r2SCAN run on scheelite yttrium phosphate finished: volume = 11 Å³ per atom; vs experiment: YPO4 (I41/amd): volume 11.94 Å³/atom (diffraction)
r2SCAN run on strontium mononitride (SrN) (space group Immm) finished: volume = 18 Å³ per atom
PBE run on thortveitite-type magnesium pyrophosphate finished: volume = 11 Å³ per atom; vs experiment: volume 10.69 Å³/atom (diffraction)
r2SCAN run on NdO(OH) (space group P21/m) finished: volume = 13 Å³ per atom
r2SCAN run on Ni2Al2Si (space group P3m1) finished: volume = 13 Å³ per atom
r2SCAN+rVV10 run on ReCl5 (space group C2221) finished: volume = 24 Å³ per atom
r2SCAN run on GdNi3IrB (space group Cmmm) finished: volume = 13 Å³ per atom
r2SCAN run on Pb2IF3 (space group C2) finished: volume = 23 Å³ per atom
r2SCAN+rVV10 run on Cs6Cu3Cl10 (space group Fmmm) finished: volume = 33 Å³ per atom
r2SCAN run on NpIrPtGaSi (space group P4/nmm) finished: volume = 18 Å³ per atom
rev-vdW-DF2 run on NaNbS2 (space group P63/mmc) finished: volume = 18 Å³ per atom; vs experiment: volume 17.81 Å³/atom (diffraction)
r2SCAN+U run on Cs5Co2O6(O2) (space group C2/m) finished: volume = 23 Å³ per atom